Calculated properties

compound, symmetry, theory, remark, result, observed
cubic GeTe, "Fm-3m, cubic", r2SCANh, -, mean atomic volume 27 Å3/atom, volume 27.16 Å³/atom (diffraction)
AlB2-type MgB₂, -, RPBE, -, rigidity modulus μ of the isotropic aggregate 114 GPa; E (polycrystalline average) 270 GPa; orientation-averaged Poisson's ratio 0.182; second-order elastic constant C11 408 GPa; second-order elastic constant C12 55.2 GPa; second-order elastic constant C13 32.3 GPa, "shear modulus 115.6 GPa (polycrystal, 295 K, resonant ultrasound spectroscopy), Young's modulus 272.5 GPa (ceramic, resonant ultrasound spectroscopy), Poisson's ratio 0.183 (ceramic, resonant ultrasound spectroscopy)"
monoclinic Ni₃Ta, -, r2SCAN+D4, -, mean atomic volume 12 Å3/atom, Ni3Ta (Pmmn): volume 12.34 Å³/atom (diffraction)
hexagonal Ni₂P, "P-62m, hexagonal", MS2, -, ΔEf -0.4 eV atom⁻¹, formation enthalpy -44 kcal/mol (298 K)
zinc-blende GaN, -, revTPSS, -, ΔEf -0.5 eV atom⁻¹, "GaN (P63mc): formation enthalpy -0.81 eV/atom (298 K, thermochemical tables)"
trigonal Nb₂Mn₄O₉, "P-3c1, trigonal", r2SCANh, -, calculated minimum direct band gap 3.10 eV, -
1T-PtS₂, "P-3m1, trigonal", B3LYP, it relaxed far from the starting structure, mean atomic volume 35 Å3/atom, volume 18.26 Å³/atom (diffraction)
spinel Cr₂CdSe₄, -, B3LYP, -, lattice parameter a 10.974 angstrom, a = 10.755 Å (spinel)